1. body-centered cubic Ta: r²SCAN volume 18.1 A^3/atom [experiment: volume 18.01 Å³/atom (diffraction)]
2. rock-salt HfC in Fm-3m: GGA-PBE volume 12.5 A^3/atom